At the HSE level, MgK2H4 (I4/mmm, #139) shows a theoretical band-gap energy of 4.51 eV. According to r2SCAN+U, GeV2O6 (P42/mnm, #136) has a theoretical band-gap energy of 1.22 eV. At the HSE level, gahnite (Al2ZnO4) shows a theoretical band-gap energy of 5.99 eV. At the HSE level, Ba2SrO3 (P-3m1) shows a theoretical band-gap energy of 3.69 eV. At the HSE level, post-titanite CaGe2O5 shows a theoretical band-gap energy of 4.88 eV. At the HSE level, ordered Hg0.25Cd0.75Se (P-43m, #215) shows a theoretical band-gap energy of 1.06 eV. According to revTPSS, γ′-AlCu3 has a theoretical band-gap energy of 0.00 eV. According to HSE, RhSbS (P213, #198) has a theoretical band-gap energy of 1.51 eV. According to r²SCAN, WCr2Ba3O9 (P63/mmc, #194) has a theoretical band-gap energy of 1.72 eV. According to HSE, SnCu2SeS2 (Cmc21, #36) has a theoretical band-gap energy of 0.61 eV. At the r²SCAN level, Ruddlesden-Popper Sr3Cr2O7 (I4/mmm) shows a theoretical band-gap energy of 0.00 eV. According to HSE, NaAsS2 (P21/c, #14) has a theoretical band-gap energy of 2.07 eV. In experiments on NaAsS2 (P21/c), the band gap is 2.23 eV.